DFT results

TiCu6Ni [Pmm2]
functional: MACE-MPA-0 (machine-learned potential)
volume: 12.4 Å^3/atom

GeBiSbTe4 [R3m]
functional: DFT-LDA
remark: without LO-TO splitting
highest Γ-point phonon frequency: 168 cm-1

ordered ZrS1.5Se0.5 [P3m1], sulfur-site arsenic (As_S) (site 1 of 3), with 16.7% arsenic
functional: PBE+D3(BJ)
calculated energy separation between the highest filled and lowest empty states: 0.000 eV

HfZrTi2O8 [Cm], neutral Ti vacancy (site 1 of 2), 36-atom cell, from the pure elements
functional: r2SCAN+D3(BJ)
remark: doubtful: it includes the strain energy of another functional's geometry
formation energy E_f: 16.88 eV

Sc2InN3(110) slab [I4/mmm], 6.7-Å-thick slab
functional: DFT-LDA
conduction band minimum below the vacuum level: 3.00 eV

TlGa3Ge4Te4 [Cm], 2D sheet, 2-layer slab
functional: PET-OMat-S+D3(BJ) (machine-learned potential)
cleavage energy: 0.33 J/m^2

tetragonal Fe2As [P4/nmm], neutral As vacancy, 24-atom cell
functional: BLYP
mean density of states in a window of roughly ±0.4 eV centred on EF: 0.915 states/eV per atom
spin polarisation near the Fermi level: -43.63 %
total magnetization of the cell: 30.02 μ_B
max. atomic spin moment ms: 2.618 μ_B

ordered Mg0.25Zn0.75O [I222], oxygen-site nitrogen (N_O), (100)-oriented, in-plane biaxial strain of -1.5%, 1 of 16 sites doped
functional: DFT (r2SCAN)
total magnetization of the cell: 1 μ_B
max. atomic spin moment ms: 0.525 μ_B

In3GaSe3S [P3m1], Si substituting for Ga, 1 in 4
functional: r2SCAN+D3(BJ)
remark: doubtful
total magnetization of the cell: 0.333 μ_B
max. atomic spin moment ms: 0.037 μ_B

Na4TlCl4Br [R-3m], neutral chlorine monovacancy (V_Cl) (next to 6 Na), supercell of 30 atoms
functional: DFT (PBEsol)
remark: doubtful: the moment doesn't fit the electron count, so bands are partly filled on this k-mesh
total magnetization of the cell: 0.556 μ_B
max. atomic spin moment ms: 0.039 μ_B

GeSiO4 [P21]
functional: LAK
calculated maximum gap around the Fermi energy: 4.698 eV
calculated energy separation between the highest filled and lowest empty states: 4.698 eV

LaGe2TaO8 [I-4m2]
functional: MACE-MPA-0 (machine-learned potential)
elastic tensor component C44: 56.19 GPa
maximum phonon frequency at Γ (simulation cell): 835.6 cm-1
Hill-averaged Poisson ratio: 0.333
longitudinal sound speed in the polycrystalline material: 6.354 km/s
transverse sound velocity vt of the polycrystalline aggregate: 3.177 km/s
θD from the mean sound velocity: 451.4 K

LiBC5 [Amm2]
functional: BLYP
remark: doubtful: it includes the strain energy of another functional's geometry
E_form: -0.41 eV/atom

ordered Sc0.25Al0.75N(11-20) slab [P3m1], 6.4-Å-thick slab
functional: DFT (r2SCAN)
ionization energy: 5.22 eV

HfNbCrN3 [P3m1], (11-20) surface, 4.8 Å film
functional: DFT (PBE)
remark: doubtful
⟨dNN⟩: 1.993 Å
slab thickness between the outermost nuclei: 3.225 Å
separation of the closest pair of atoms: 1.807 Å

TiSiN2O(010) slab [Cc], 8.7-Å-thick slab
functional: DFT (PBEsol)
calculated E_gap: 1.77 eV

ordered Hf0.5Zr0.5Cl4 [P2]
functional: DFT (PBE)
remark: doubtful: it includes the strain energy of another functional's geometry
ΔE_mix vs. P2/c HfCl4 and P2/c ZrCl4: -0.210 meV per atom

Nb2CN(11-20) slab [P3m1], 8.2-Å-thick slab
functional: DFT (PBE)
⟨dNN⟩: 2.014 Å
slab thickness between the outermost nuclei: 6.706 Å
separation of the closest pair of atoms: 1.970 Å

tetragonal scheelite BiVO4 [I41/a], Ge substituting for Bi, 1 in 4
functional: DFT (r2SCAN)
substitution energy: 1.85 eV

Mg2ZnO3(100) slab [P2_1/m], 10.2-Å-thick slab
functional: PBEsol+D3(BJ)
WF: 5.29 eV

pyrite PdSe2
functional: DFT (PBEsol)
lattice constant a: 6.151 Å
D_calc: 7.545 g/cm3
⟨dNN⟩: 2.490 Å
mean interatomic distance between selenium and its 4 nearest neighbouring atoms: 2.540 Å
measured: PdSe2 (distorted pyrite-type orthorhombic, Pbca): density 6.77 g/cm³

TaSnSe4 [P2/m], sheet, 1 layer
functional: rev-vdW-DF2
WF: 5.57 eV

layered hexagonal AlN, neutral aluminum interstitial (Al_i), supercell of 48 atoms
functional: DFT (PBEsol)
calculated maximum gap around the Fermi energy: 2.026 eV
calculated energy separation between the highest filled and lowest empty states: 0.000 eV
measured: undoped AlN (phase not stated): band gap 6.2 eV (298 K, second group's measurement, ±0.1 eV, optical absorption)

WRh3(0001) slab [P6_3/mmc], 8.7-Å-thick slab
functional: DFT (PBEsol)
surface energy: 2.77 J/m^2

ordered Ge0.75Si0.25(11-20) slab [R3m], 9.8 Å thick hydrogen-passivated film
functional: DFT-LDA
conduction band minimum below the vacuum level: 3.66 eV

zinc-blende ZnSe(110) slab [F-43m], 6.0-Å-thick slab
functional: DFT (PBE)
conduction band minimum below the vacuum level: 3.59 eV
measured: electron affinity 4.12 eV ((110) face, photoemission ionisation energy minus band gap)

Ta6SnPb [Pm-3]
functional: r2SCAN+rVV10
E_form: 0.05 eV/atom

WVO4 [Cmmm], (100) surface, 10.0 Å film
functional: PET-OMat-S (machine-learned potential)
surface energy: 1.82 J/m^2

ordered In0.75Ga0.25Sb [P-43m]
functional: DFT (PBE)
B0: 38 GPa

rhombohedral Sb [R-3m], neutral carbon interstitial (C_i), supercell of 32 atoms
functional: DFT (PBE)
mean density of states in a window of roughly ±0.4 eV centred on EF: 0.317 states/eV per atom

Li2FeNiO4 [I-4m2]
functional: DFT-LDA
lattice constant a: 3.923 Å
unit-cell edge length c: 8.023 Å
D_calc: 5.175 g/cm3
⟨dNN⟩: 1.892 Å
separation of the closest pair of atoms: 1.849 Å

2H-MoTe2, 2D sheet, 2-layer slab
functional: rev-vdW-DF2
calculated E_gap: 0.94 eV
measured: MoTe2 (1H hexagonal monolayer, P63/mmc): band gap 1.9 eV (monolayer, film, 9 K, scanning tunneling spectroscopy)